Computed values

Compound; Space group; Case; Functional; Result; lab value
IrAgNiAl3; P4mm; -; PET-OMat-S (machine-learned potential); "C44 63.72 GPa; ν (Hill average) 0.319; longitudinal wave speed c_L in a polycrystal 5.075 km s⁻¹; transverse elastic wave velocity in the polycrystal 2.616 km s⁻¹; Debye temperature from elastic constants 360.8 K"; -
zinc-blende CdSe; -; -; PBE; enthalpy of formation -0.62 eV per atom; CdSe (P63mc): formation enthalpy -136 kJ/mol
TiMo3; P2/m; -; r2SCAN; "ν (Hill average) 0.330; longitudinal wave speed c_L in a polycrystal 6.202 km s⁻¹; transverse elastic wave velocity in the polycrystal 3.125 km s⁻¹; Debye temperature from elastic constants 417.4 K"; -
PbFCl-type BaFBr; -; -; PBE; computed band gap E_g 4.86 eV; band gap 8.3 eV (excitation spectrum threshold)
Ti3Ni2; P-3m1; -; PBEsol; enthalpy of formation -0.14 eV per atom; -
AlBP2; P3m1; ε_[1-100] = +1.5%, uniaxial; LDA; cell volume per atom 15.6 Å^3/atom; -
SrAg2Si2; I4/mmm; -; r2SCAN; enthalpy of formation -0.31 eV per atom; -
AgLi; I4_1/amd; same cell size and shape as AgAl; LDA; lowest zone-centre optic mode frequency (negative when imaginary) 111.8 cm-1; -